Calculated properties

Sr3Pb5O8 (I4mm) was studied in HSE06, where its theoretical band gap equals 2.58 eV. tetragonal Ru5NbGe4 (P4/mmm, #123) was studied in PBEsol, where its energy of formation equals -0.29 eV/atom. C2H6IAs (Pbca) was studied in optB88-vdW, where its volume equals 14.1 Å³/atom. orthorhombic InKS2 (Pna21, #33) ((100)-plane biaxial strain: +1%) was studied in r²SCAN, where its volume equals 28.9 Å³/atom. Measurements on unstrained InKS2 (C2/c) find a volume of 27.91 Å³/atom (diffraction).